According to r2SCAN, Ba2WO4 (I4/mmm, No. 139) (remark: without LO-TO splitting) has a highest-frequency Γ mode without LO–TO splitting of 599 cm-1. At the r2SCAN level, ScZr2MgN (P4/mmm, No. 123) (at the lattice parameters of ScZr2ZnN) (remark: without LO-TO splitting) shows a highest-frequency Γ mode without LO–TO splitting of 590 cm-1. At the PBEsol level, potassium hexafluoroaurate (KAuF6) (R-3, No. 148) (at the lattice parameters of RbAuF6) (remark: without LO-TO splitting) shows a highest-frequency Γ mode without LO–TO splitting of 611 cm-1. At the PBEsol level, MoGeO2 (R-3m, No. 166) (under uniaxial strain of -1% in the [11-20] direction) (remark: without LO-TO splitting) shows a highest-frequency Γ mode without LO–TO splitting of 597 cm-1. According to PBEsol, MnIrCoSi (F-43m, No. 216) (at 12 GPa) (remark: without LO-TO splitting) has a highest-frequency Γ mode without LO–TO splitting of 318 cm-1. At the r2SCAN level, CrTiCN (R3m, No. 160) (at 7.5 GPa) (remark: without LO-TO splitting) shows a highest-frequency Γ mode without LO–TO splitting of 713 cm-1. At the r2SCAN level, La2PdCuGe2 (P-6m2, No. 187) (at 6 GPa) (remark: without LO-TO splitting) shows a highest-frequency Γ mode without LO–TO splitting of 249 cm-1. According to r2SCAN, In3AlP2As2 (R3m, No. 160) (remark: without LO-TO splitting) has a highest-frequency Γ mode without LO–TO splitting of 367 cm-1. At the PET-OMAD-S+D3(BJ) (machine-learned potential) level, BiGaSe3 (R3m, No. 160) (remark: without LO-TO splitting) shows a highest-frequency Γ mode without LO–TO splitting of 214 cm-1. At the PET-OMat-S (machine-learned potential) level, Zn8S6SeTe (R3m, No. 160) (remark: without LO-TO splitting) shows a highest-frequency Γ mode without LO–TO splitting of 322 cm-1. At the PBEsol level, GeSi3 (I-42d, No. 122) (under uniaxial strain of +1.5% in the [100] direction) (remark: without LO-TO splitting) shows a highest-frequency Γ mode without LO–TO splitting of 488 cm-1. In experiments on Si0.75Ge0.25 (diamond-type random alloy, Fd-3m), the highest zone-centre phonon is 502 cm⁻¹ (film, 300 K, Raman scattering). At the PBEsol level, Cs2PbSe2O8 (R-3m, No. 166) (remark: without LO-TO splitting) shows a highest-frequency Γ mode without LO–TO splitting of 884 cm-1. According to MACE-MPA-0+D3(BJ) (machine-learned potential), In2TeS4 (C2/m, No. 12) (biaxial ε∥ = -0.75%, (001) plane) (remark: without LO-TO splitting) has a highest-frequency Γ mode without LO–TO splitting of 337 cm-1. At the PBEsol level, Ca2N2S (C2/c, No. 15) (remark: without LO-TO splitting) shows a highest-frequency Γ mode without LO–TO splitting of 1577 cm-1. According to PBEsol, rock salt strontium oxide (Fm-3m, No. 225) (under uniaxial strain of +1% in the [110] direction) (remark: without LO-TO splitting) has a highest-frequency Γ mode without LO–TO splitting of 210 cm-1. In the lab, unstrained SrO (Fm-3m) shows a highest zone-centre phonon of 224 cm⁻¹. According to r2SCAN, aluminum niobate (AlNbO4) (F-43m, No. 216) (at 4 GPa) (remark: without LO-TO splitting) has a highest-frequency Γ mode without LO–TO splitting of 1097 cm-1.